Calculated properties

formula; symmetry; case; functional; remark; result; expt.
NbMoN2; P63/mmc, #194; (0001) plane strained biaxially by -1.5%; GGA-PBE; -; "electronic density of states near the Fermi level (within about 0.2 eV) 0.318 states/eV per atom; elastic strain energy 10.64 meV per atom; mean in-plane stress σ∥ (positive = tensile) -11.08 GPa"; -
Sr2H2ClBr; P4mm, #99; -; GGA-PBEsol; -; static k value 9.4; -
Cd4ZnS3Se2; R3m, #160; (0001) plane strained biaxially by +0.8%; GGA-PBEsol; -; volume per atom 25.2 Å³ per atom; -
WS3; P21/c, #14; -; HSE06@PBE; doubtful: the k-mesh, or the interpolation on it, may be too coarse; calculated band-gap energy 1.46 eV; -
rock-salt EuS; -; -0.8% strain applied along the [111] axis; GGA-PBEsol; -; net magnetic moment μ 3.47 Bohr magnetons per atom; unstrained EuS (Fm-3m): saturation moment per atom 3.45 μB
InAlO3; R-3c, #167; -; MACE-MPA-0 (machine-learned potential); -; volume per atom 10.3 Å³ per atom; -
W5Ge3; I4/mcm, #140; -; PET-OMAD-S (machine-learned potential); -; heat of formation 0.14 eV atom⁻¹; -
SrTiNi2Sb2; R3m, #160; -; PET-OMat-S (machine-learned potential); -; volume per atom 21.6 Å³ per atom; -
MoSiC2; P-4m2, #115; -; SevenNet-0 (machine-learned potential); -; heat of formation 0.20 eV atom⁻¹; -
SrRuO3; Cmcm; -; GGA-PBE; -; volume per atom 12.5 Å³ per atom; SrRuO3 (Pnma): volume 12.08 Å³/atom (diffraction)
ZrAl3-type Pd3Tl; I4/mmm; -; GGA-PBE; doubtful; electronic density of states near the Fermi level (within about 0.2 eV) 0.341 states/eV per atom; -
Hf2SnSiO8; I-4m2; +1.2% uniaxial strain along [110]; r²SCAN; -; "elastic strain energy 0.738 meV per atom; uniaxial tensile stress (negative in compression) 1.673 GPa"; -
InGaPAs; R3m, #160; uniaxially strained by +1.5% along [0001], zero transverse strain; r²SCAN; -; lowest zone-center optical phonon frequency (negative if imaginary) 65.54 cm^-1; -
Ce2RuFeSi2; P-4m2, #115; -; GGA-PBEsol; -; "lattice parameter a 4.077 Å; unit-cell edge length c 6.620 Å; crystal density 7.443 g/cc; average nearest-neighbor distance ⟨dNN⟩ 2.564 Å"; -
V3NiC3; Cmcm, #63; -; GGA-PBE; -; maximum atom-resolved spin moment 0.000 μ_B; -
BP; -; sheet; r²SCAN; without LO-TO splitting; maximum zone-center phonon frequency (no LO-TO splitting) 978 cm^-1; -
Sc2LaAlO6; R3; -; GGA-PBE; -; conduction-band effective mass 1.38 mₑ; -
ZrPtS2Se2; P2/m, #10; -; optB88-vdW; -; direction-averaged hole mass mh (harmonic mean) 0.544 mₑ; -
8H-ZnS; -; +1.5% strain applied along the [0001] axis; SevenNet-0 (machine-learned potential); -; volume per atom 20.4 Å³ per atom; unstrained ZnS (8-layer polytype, P63mc): volume 19.71 Å³/atom (diffraction)
CoCu; P-6m2; -; GGA-PBEsol; -; net magnetic moment μ 0.77 Bohr magnetons per atom; -
MgCd2ZnO4; Pm, #6; +1% strain applied along the [001] axis; GGA-PBE; -; direction-averaged hole mass mh (harmonic mean) 0.380 mₑ; -
Mn4Zn3Pd; Im-3m, #229; -; LDA; -; "lattice parameter a 5.873 Å; crystal density 8.563 g/cc; average nearest-neighbor distance ⟨dNN⟩ 2.543 Å"; -
RuCoNi2Si8; P2/m, #10; (001) plane strained biaxially by -4.5%; GGA-PBE; -; "electronic density of states near the Fermi level (within about 0.4 eV) 0.291 states/eV per atom; elastic strain energy 44.87 meV per atom; mean in-plane stress σ∥ (positive = tensile) -10.86 GPa"; -
monoclinic ZrO2; -; -; LDA; doubtful: it includes the strain energy of another functional's geometry; heat of formation -3.95 eV atom⁻¹; formation enthalpy -1100 kJ/mol (monoclinic, 298 K)
BiSbTe3; -; sheet; HSE06@PBE; -; calculated minimum direct energy gap 1.450 eV; -
wolframite-type MgWO4; P2/c; -; r²SCAN; -; volume per atom 10.9 Å³ per atom; volume 11.00 Å³/atom (diffraction)
beta-Ge3N4; P63/m; -3.6% biaxial strain in the (0001) plane, other dimensions held; GGA-PBEsol; -; "elastic strain energy 47.88 meV per atom; mean in-plane stress σ∥ (positive = tensile) -18.31 GPa"; -
Co2Ni6Si3Ge; P3m1, #156; -; GGA-PBEsol; -; volume per atom 10.7 Å³ per atom; -
ScYO3; R3c, #161; -; PBE0; -; calculated band-gap energy 6.98 eV; ScYO3 (phase not stated): band gap 5.8 eV (film, co-sputtered on Ge)
Cd5S2SeTe2; R3m, #160; -0.75% strain applied along the [0001] axis; GGA-PBEsol; -; lowest zone-center optical phonon frequency (negative if imaginary) 20.27 cm^-1; -
Hf3ZrO8; P-42m, #111; (001) plane strained biaxially by -1.2%; r²SCAN; -; calculated minimum direct energy gap 5.147 eV; -
ZrN; P63/mmc, #194; P63/mmc before relaxation; LAK; -; volume per atom 12.4 Å³ per atom; ZrN (Fm-3m): volume 11.99 Å³/atom (diffraction)